DFT results

1. hexagonal titanium tungsten aluminum carbide (TiW<sub>2</sub>AlC<sub>2</sub>) (space group No. 194), -1.5% biaxial strain in the (0001) plane: DFT (r2SCAN) lattice constant a 2.937 Å, lattice constant c 19.06 Å, density 10.88 g/cm³, mean distance to the nearest neighbour 2.229 Å, shortest distance from Ti to its first shell of neighbours 2.131 Å, longest distance from Ti to its first shell of neighbours 2.131 Å
2. rhombohedral Zr-Ta-Cr compound Zr<sub>2</sub>Ta<sub>3</sub>Cr (space group No. 166), -1.2% uniaxial strain along [1-100]: DFT (r2SCAN) lattice constant a 5.621 Å, lattice constant c 12.29 Å, density 11.42 g/cm³, mean distance to the nearest neighbour 2.751 Å, shortest distance from Ta to its first shell of neighbours 2.614 Å, longest distance from Ta to its first shell of neighbours 3.236 Å
3. monoclinic manganese vanadium telluride (MnV<sub>2</sub>Te<sub>4</sub>) (space group No. 8): DFT-PBEsol (remark: doubtful) lattice constant a 13.88 Å
4. orthorhombic La<sub>4</sub>AsTe<sub>3</sub> (space group No. 65): DFT (r2SCAN) lattice constant a 9.152 Å, lattice constant b 12.86 Å, lattice constant c 4.511 Å, density 6.340 g/cm³, mean distance to the nearest neighbour 3.135 Å
5. tetragonal sodium copper nitride (Na<sub>5</sub>CuN<sub>2</sub>) (space group No. 139), at 2 GPa: DFT (r2SCAN) lattice constant a 6.553 Å, lattice constant c 8.070 Å, density 1.979 g/cm³, mean distance to the nearest neighbour 2.125 Å, shortest distance from Na to its first shell of neighbours 2.203 Å, longest distance from Na to its first shell of neighbours 2.324 Å
6. rhombohedral iron antimonide (Fe<sub>2</sub>Sb<sub>3</sub>) (space group No. 167), -0.75% biaxial strain in the (0001) plane: DFT-PBEsol lattice constant a 6.313 Å, lattice constant c 16.18 Å, density 8.511 g/cm³, mean distance to the nearest neighbour 2.493 Å, shortest distance from Fe to its first shell of neighbours 2.493 Å, longest distance from Fe to its first shell of neighbours 2.589 Å
7. β-stannous sulfide (space group No. 63), +3% biaxial strain in the (001) plane: hybrid DFT (HSE06) lattice constant a 4.203 Å, lattice constant b 12.10 Å, lattice constant c 4.026 Å, density 4.892 g/cm³, mean distance to the nearest neighbour 2.554 Å, shortest distance from Sn to its first shell of neighbours 2.554 Å; vs measured: unstrained SnS (Pnma): density = 5.08 g/cm³ (288 to 298 K)
8. trigonal cadmium mercury zinc sulfide (CdHg<sub>3</sub>Zn<sub>4</sub>S<sub>8</sub>) (space group No. 156): DFT (r2SCAN) lattice constant a 3.972 Å, lattice constant c 26.43 Å, density 5.668 g/cm³, mean distance to the nearest neighbour 2.403 Å
9. Cu6SnO8 (space group Fm-3m), at 3 GPa: DFT (r2SCAN) lattice constant a 9.093 Å, density 5.547 g/cm³, mean distance to the nearest neighbour 1.923 Å, shortest distance from Sn to its first shell of neighbours 2.208 Å, longest distance from Sn to its first shell of neighbours 2.208 Å, change in volume -1.865 %
10. C6H2Br2N2O (space group P212121), at 1 GPa: HSE06+D3 lattice constant a 4.064 Å, lattice constant b 6.488 Å, lattice constant c 26.76 Å, density 2.616 g/cm³, mean distance to the nearest neighbour 1.335 Å, shortest distance from C to its first shell of neighbours 1.080 Å; vs measured: C6H2Br2N2O (P212121): a = 4.098, b = 6.553, c = 26.857 Å (200 K, diffraction, on the paper's own axes)
11. tetragonal Mn-Ni-In compound MnNi<sub>6</sub>In (space group No. 123): DFT (r2SCAN) lattice constant a 3.641 Å, lattice constant c 7.212 Å, density 9.066 g/cm³, mean distance to the nearest neighbour 2.516 Å
12. triclinic indium aluminum gallium selenide (In<sub>2</sub>AlGa<sub>3</sub>Se<sub>6</sub>) (space group No. 1), Cm order: rev-vdW-DF2 lattice constant a 3.873 Å, lattice constant b 8.617 Å, lattice constant c 10.12 Å, density 4.898 g/cm³, mean distance to the nearest neighbour 2.496 Å
13. tetragonal CaPd<sub>2</sub>SiP (space group No. 107): DFT (r2SCAN) lattice constant a 4.138 Å, lattice constant c 9.908 Å, density 6.107 g/cm³, mean distance to the nearest neighbour 2.492 Å, shortest distance from Si to its first shell of neighbours 2.234 Å, longest distance from Si to its first shell of neighbours 2.442 Å
14. MgCd2ZnTe4 (space group R3m), -0.75% biaxial strain in the (0001) plane: DFT (r2SCAN) lattice constant a 4.503 Å, lattice constant c 89.81 Å, density 5.210 g/cm³, mean distance to the nearest neighbour 2.749 Å, shortest distance from Cd to its first shell of neighbours 2.803 Å, longest distance from Cd to its first shell of neighbours 2.831 Å
15. hexagonal zirconium indium nitride (Zr<sub>3</sub>InN<sub>2</sub>) (space group No. 194): DFT (r2SCAN) lattice constant a 3.258 Å, lattice constant c 20.39 Å, density 7.380 g/cm³, mean distance to the nearest neighbour 2.426 Å, shortest distance from Zr to its first shell of neighbours 2.286 Å, longest distance from Zr to its first shell of neighbours 2.292 Å
16. trigonal In<sub>4</sub>Ga<sub>2</sub>Te<sub>3</sub>Se<sub>3</sub> (space group No. 156), at 8 GPa: HSE06+D3 lattice constant a 3.899 Å, lattice constant c 23.54 Å, density 6.530 g/cm³, mean distance to the nearest neighbour 2.575 Å, shortest distance from In to its first shell of neighbours 2.518 Å, longest distance from In to its first shell of neighbours 2.718 Å
17. Sr2Pt3AuGa4 (space group P-4m2), +1% biaxial strain in the (001) plane: DFT (r2SCAN) lattice constant a 4.524 Å, lattice constant c 9.931 Å, density 10.10 g/cm³, mean distance to the nearest neighbour 2.700 Å, shortest distance from Pt to its first shell of neighbours 2.502 Å, longest distance from Pt to its first shell of neighbours 2.582 Å
18. orthorhombic Ni-Cu-Au compound Ni<sub>5</sub>Cu<sub>2</sub>Au<sub>2</sub> (space group No. 71), -1% biaxial strain in the (001) plane: DFT-PBEsol lattice constant a 3.566 Å, lattice constant b 7.652 Å, lattice constant c 7.899 Å, density 12.55 g/cm³, mean distance to the nearest neighbour 2.487 Å, shortest distance from Ni to its first shell of neighbours 2.458 Å
19. tetragonal NOClF<sub>4</sub> (space group No. 108), at 0.5 GPa: HSE06+D3 lattice constant a 6.048 Å, lattice constant c 10.68 Å, density 2.404 g/cm³, mean distance to the nearest neighbour 1.577 Å, shortest distance from O to its first shell of neighbours 1.086 Å, longest distance from O to its first shell of neighbours 1.086 Å
20. trigonal V-Re compound V<sub>2</sub>Re<sub>7</sub> (space group No. 164): DFT (r2SCAN) lattice constant a 4.337 Å, lattice constant c 7.959 Å, density 18.00 g/cm³, mean distance to the nearest neighbour 2.595 Å, shortest distance from V to its first shell of neighbours 2.560 Å, longest distance from V to its first shell of neighbours 2.655 Å
21. Ta6Al7 (space group R-3m): DFT (r2SCAN) lattice constant a 5.114 Å, lattice constant c 27.65 Å, density 10.14 g/cm³, mean distance to the nearest neighbour 2.633 Å, shortest distance from Al to its first shell of neighbours 2.526 Å, longest distance from Al to its first shell of neighbours 3.046 Å
22. monoclinic Ca<sub>2</sub>WSeO<sub>8</sub> (space group No. 13), +2.25% uniaxial strain along [100]: hybrid DFT (HSE06) lattice constant a 5.283 Å, lattice constant b 11.47 Å, lattice constant c 5.155 Å, density 5.007 g/cm³, mean distance to the nearest neighbour 1.837 Å, shortest distance from O to its first shell of neighbours 1.648 Å
23. monoclinic Fe-Co-Pt compound FeCo<sub>3</sub>Pt (space group No. 11), +1.5% biaxial strain in the (001) plane: DFT-PBEsol lattice constant a 5.761 Å, lattice constant b 3.651 Å, lattice constant c 5.622 Å, density 12.01 g/cm³, mean distance to the nearest neighbour 2.437 Å, shortest distance from Co to its first shell of neighbours 2.402 Å
24. orthorhombic barium ruthenium germanide (BaRu<sub>2</sub>Ge<sub>2</sub>) (space group No. 70): DFT (r2SCAN) lattice constant a 6.478 Å, lattice constant b 10.58 Å, lattice constant c 12.62 Å, density 7.448 g/cm³, mean distance to the nearest neighbour 2.605 Å, shortest distance from Ba to its first shell of neighbours 3.422 Å
25. cubic U-Ni-In compound UNi<sub>4</sub>In (space group No. 216): DFT-PBEsol lattice constant a 6.922 Å, density 11.77 g/cm³, mean distance to the nearest neighbour 2.579 Å, shortest distance from U to its first shell of neighbours 2.871 Å, longest distance from U to its first shell of neighbours 2.998 Å; vs measured: a = 6.89 Å (UNi5 type)
26. tetragonal lead ruthenium tantalum oxide (Pb<sub>2</sub>RuTaO<sub>6</sub>) (space group No. 123), -2% biaxial strain in the (110) plane: DFT (r2SCAN) lattice constant a 4.021 Å, lattice constant c 7.861 Å, density 10.36 g/cm³, mean distance to the nearest neighbour 2.115 Å, shortest distance from Pb to its first shell of neighbours 2.656 Å, longest distance from Pb to its first shell of neighbours 2.977 Å
27. tetragonal magnesium chromium nickel oxide (Mg<sub>5</sub>CrNi<sub>2</sub>O<sub>8</sub>) (space group No. 123): DFT (r2SCAN) lattice constant a 4.230 Å, lattice constant c 8.354 Å, density 4.653 g/cm³, mean distance to the nearest neighbour 2.061 Å
28. Mn2B (space group Fddd), -1.5% biaxial strain in the (100) plane: DFT (r2SCAN) lattice constant a 4.141 Å, lattice constant b 6.971 Å, lattice constant c 13.95 Å, density 7.960 g/cm³, mean distance to the nearest neighbour 2.086 Å, shortest distance from B to its first shell of neighbours 2.027 Å; vs measured: unstrained Mn2B (orthorhombic, FeCrB type, Fddd): density = 7.19 g/cm³ (single crystal, X-ray diffraction)
29. rhombohedral palladium platinum selenide (PdPt<sub>3</sub>Se<sub>8</sub>) (space group No. 148), +0.8% biaxial strain in the (0001) plane: DFT (r2SCAN) lattice constant a 8.853 Å, lattice constant c 10.57 Å, density 9.191 g/cm³, mean distance to the nearest neighbour 2.550 Å, shortest distance from Se to its first shell of neighbours 2.538 Å, longest distance from Se to its first shell of neighbours 2.870 Å
30. Li2Ba2BiSb (space group Imma): hybrid DFT (HSE06) lattice constant a 7.051 Å, lattice constant b 7.050 Å, lattice constant c 15.30 Å, density 5.409 g/cm³, mean distance to the nearest neighbour 3.117 Å, shortest distance from Bi to its first shell of neighbours 2.992 Å
31. tetragonal ordered V<sub>3</sub>W<sub>0.5</sub>Mo<sub>0.5</sub> (space group No. 123): DFT (r2SCAN) lattice constant a 4.281 Å, lattice constant c 6.061 Å, density 8.752 g/cm³, mean distance to the nearest neighbour 2.621 Å
32. monoclinic manganese ruthenium bromide (MnRuBr<sub>6</sub>) (space group No. 12): r2SCAN+rVV10 lattice constant a 6.434 Å, lattice constant b 11.22 Å, lattice constant c 6.408 Å, density 4.854 g/cm³, mean distance to the nearest neighbour 2.499 Å, β of the conventional cell 110.0 °